Computed values

- cubic SrTiO3 (space group Pm-3m), Ba substituting for Sr, 1 in 8: GGA-PBEsol lattice constant a 3.898 Å, mean distance from the doped site to its 12 nearest neighbours 2.791 Å, change in volume per atom 0.841 %
- B2 ScRh: r²SCAN lattice constant a 3.211 Å [measured: a = 3.204 Å (CsCl type)]
- gray As (space group R-3m): GGA-PBE lattice constant a 3.810 Å, lattice constant c 10.79 Å [measured: a = 3.76, c = 10.548 Å (trigonal)]
- monoclinic Pb7S6Se (space group C2/m): GGA-PBE lattice constant a 18.61 Å, lattice constant b 4.270 Å, lattice constant c 10.46 Å
- monoclinic MgZn2SeTe2 (space group Cm), chlorine substitutional on selenium (next to 1 Mg and 3 Zn), 16.7% Cl doping: r²SCAN lattice constant a 16.05 Å, lattice constant b 4.346 Å, lattice constant c 10.19 Å, mean distance from the doped site to its 4 nearest neighbours 2.824 Å, change in volume per atom 1.980 %
- orthorhombic HfGeO4 (space group Pmn21), vanadium substitutional on hafnium, 1-in-4 replacement: GGA-PBEsol lattice constant a 3.028 Å, lattice constant b 9.244 Å, lattice constant c 4.576 Å, mean distance from the doped site to its 6 nearest neighbours 1.948 Å, change in volume per atom -3.012 %
- monoclinic Sc4InN5 (space group C2/m): GGA-PBEsol lattice constant a 10.55 Å, lattice constant b 3.197 Å, lattice constant c 7.801 Å, density 5.278 g/cm³, mean distance to the nearest neighbour 2.212 Å, β of the conventional cell 119.3 °
- sulvanite-type Cu3TaS4 (space group P-43m), P substituting for S, 1 in 16: GGA-PBEsol lattice constant a 5.452 Å, mean distance from the doped site to its 4 nearest neighbours 2.327 Å, change in volume per atom 0.257 %
- orthorhombic GaAlAs2 (space group Pmn21), tin substitutional on gallium, 1-in-8 replacement: GGA-PBE lattice constant a 4.100 Å, lattice constant b 8.199 Å, lattice constant c 5.792 Å, mean distance from the doped site to its 4 nearest neighbours 2.684 Å, change in volume per atom 2.340 %
- hexagonal LiPd (space group P-6m2): GGA-PBEsol lattice constant a 2.746 Å, lattice constant c 4.174 Å [measured: a = 2.767, c = 4.131 Å (diffraction)]
- trigonal KAgBr2 (space group P-3m1): GGA-PBEsol lattice constant a 4.237 Å, lattice constant c 7.235 Å
- orthorhombic NiGe (space group Pnma), iron substitutional on nickel, 12.5% Fe doping: GGA-PBEsol lattice constant a 5.371 Å, lattice constant b 3.330 Å, lattice constant c 5.838 Å, mean distance from the doped site to its 10 nearest neighbours 2.534 Å, change in volume per atom -0.416 %
- rhombohedral YScAl2N4 (space group R-3m): GGA-PBEsol lattice constant a 3.112 Å, lattice constant c 30.05 Å, density 4.819 g/cm³, mean distance to the nearest neighbour 2.155 Å, shortest distance between two atoms 2.114 Å
- trigonal Si2CGe (space group P3m1): GGA-PBEsol lattice constant a 3.435 Å, lattice constant c 11.77 Å
- monoclinic ZrO2, scandium substitutional on zirconium, 1-in-8 replacement: GGA-PBE lattice constant a 5.224 Å, lattice constant b 5.226 Å, lattice constant c 5.352 Å, mean distance from the doped site to its 7 nearest neighbours 2.198 Å, change in volume per atom -0.261 %
- Chevrel-phase Mo6InSe8, boron substitutional on selenium (3-fold site), 1-in-16 replacement: GGA-PBEsol lattice constant a 9.479 Å, lattice constant c 11.65 Å, mean distance from the doped site to its 3 nearest neighbours 2.104 Å, change in volume per atom -0.875 %
- Na3ZrF8 (space group Cmcm): GGA-PBE lattice constant a 7.552 Å, lattice constant b 14.48 Å, lattice constant c 7.122 Å
- TaMo, film with its surfaces parallel to the (010) planes, approximately 9 Å thick, {110} in cubic notation: GGA-PBE lattice constant a 3.237 Å, lattice constant b 4.481 Å, mean distance to the nearest neighbour 2.737 Å, height between the outermost atoms 6.985 Å
- β-Sn3N4, germanium substitutional on tin, 1-in-12 replacement: GGA-PBEsol lattice constant a 8.752 Å, lattice constant c 3.405 Å, mean distance from the doped site to its 4 nearest neighbours 1.870 Å, change in volume per atom -2.800 %
- orthorhombic TiO2 (space group Pnma), nitrogen substitutional on oxygen (2-fold site), 1-in-16 replacement: GGA-PBEsol lattice constant a 6.035 Å, lattice constant b 3.772 Å, lattice constant c 8.856 Å, mean distance from the doped site to its 2 nearest neighbours 1.880 Å, change in volume per atom 1.507 %
- monoclinic Sn7S2Se5 (space group C2/m): GGA-PBEsol lattice constant a 18.18 Å, lattice constant b 4.173 Å, lattice constant c 10.17 Å, density 5.984 g/cm³, mean distance to the nearest neighbour 2.917 Å, β of the conventional cell 111.9 °
- tetragonal ScPO4 (space group I-4): GGA-PBE lattice constant a 5.721 Å, lattice constant c 8.093 Å
- monoclinic Ga6P5N (space group Cm), zinc substitutional on gallium (site 2 of 4), 1-in-18 replacement: GGA-PBEsol lattice constant a 6.424 Å, lattice constant b 11.11 Å, lattice constant c 6.549 Å, mean distance from the doped site to its nearest neighbour 2.112 Å, change in volume per atom -0.327 %
- Y2ScInN4 (space group I-4m2): r²SCAN lattice constant a 4.775 Å, lattice constant c 9.428 Å